compound; space group; system; experiment; theory; remark; result
wurtzite ZnS; P63mc; -; "ZnS (cubic, F-43m): refractive index 2.35 (at 633 nm, bulk, mean index); ZnS (phase not stated): electronic permittivity 5; ZnS (wurtzite, P63mc): size of the birefringence 0.02"; LDA; -; "orientationally averaged electronic relative permittivity εr,∞ 6.124; directionally averaged long-wavelength refractive index 2.475; ne − no 0.025"
C; -; sheet, +0.5% biaxial strain in its plane; -; r²SCAN; -; "strain energy per atom 1.747 meV/atom; mean normal membrane stress (tension positive) 2.108 N/m"
CuP₂SbSe₆; P3̄1c, #163; +1.6% (112̄0) biaxial strain, out-of-plane dimension fixed; -; PET-OMat-S+D3(BJ) (machine-learned potential); -; "strain energy per atom -5.888 meV/atom; mean biaxial stress (tension positive) 0.315 GPa"
cubic BaTiO₃; Pm3̄m, #221; (001) biaxial strain, ε = -4.5%; -; r²SCAN; doubtful; hole effective mass (harmonic mean over directions) 1.121 m_e
Fe2Co3Ni3; P4mm; -; -; SevenNet-0 (machine-learned potential); -; V/N 11.0 A^3/atom
NbV₄C₃; P6₃/mmc, #194; at p = 5 GPa; -; rSCAN; -; density of states within about 0.4 eV of the Fermi energy 0.592 states/eV per atom
AsGaAl₂N₄; Pm, #6; -; -; HSEsol; -; theoretical energy band gap 0.85 eV
In₂NAs; P4̄m2, #115; -; -; GGA-PBEsol; -; "ρ 6.254 g/cm³; average nearest-neighbor distance ⟨dNN⟩ 2.324 Å; unit cell dimension a 3.900 Å; unit cell dimension c 5.561 Å; average of the 4 shortest interatomic distances from the As site 2.570 Å"
alpha-BeCl2; Ibam; -; a = 5.285, b = 9.807, c = 5.227 Å (diffraction, on the paper's own axes); r²SCAN+D3(BJ); doubtful; unit cell dimension a 5.144 Å
ordered In₀.₅Ga₀.₅P; P3m1, #156; -; -; PET-OMAD-S (machine-learned potential); -; V/N 22.7 A^3/atom
Pb₃ZrTi₂O₉; Pm, #6; -1% strain applied along the [010] axis; -; GGA-PBE; doubtful; effective mass of electrons 0.96 m_e
Fe6Co6PtNi; P4mm; -; -; PET-OMat-S (machine-learned potential); -; V/N 11.7 A^3/atom
GeZrTi₂O₈; P4̄m2, #115; -; -; GGA-PBEsol; -; formation energy -2.74 eV per atom
In₃Ga₄As₃Sb₄; R3m, #160; -1.5% strain applied along the [0001] axis; -; MACE-MPA-0+D3(BJ) (machine-learned potential); -; "strain energy per atom 1.716 meV/atom; uniaxial stress (tension positive) -1.278 GPa"
GeSb2Te4; -; sheet; -; PW91; doubtful; VBM depth below vacuum 4.56 eV
Pb₄GeSe₃Te₂; Cm, #8; -; -; GGA-PBE; -; effective mass of electrons 0.18 m_e